DFT results

## rhombohedral cadmium chloride (CdCl2) (space group No. 166)
PBE+D3(BJ) results
remark: without LO-TO splitting
ω_max(Γ): 224 cm^-1

## trigonal AlBaGeH (space group No. 156)
PBEsol results
remark: without LO-TO splitting
ω_max(Γ): 1248 cm^-1
expt.: highest zone-centre phonon = 1250 cm⁻¹ (powder, infrared and inelastic neutron scattering)

## fergusonite lanthanum niobate (space group No. 15)
PBEsol results
remark: without LO-TO splitting
ω_max(Γ): 785 cm^-1
expt.: highest zone-centre phonon = 803.4 cm⁻¹ (monoclinic fergusonite, powder, 300 K, Raman spectroscopy)

## AlB2-type titanium diboride (space group No. 191), ε_[1-100] = +1.2%, uniaxial
PET-MAD-S 1.6 (machine-learned potential) results
remark: without LO-TO splitting
ω_max(Γ): 805 cm^-1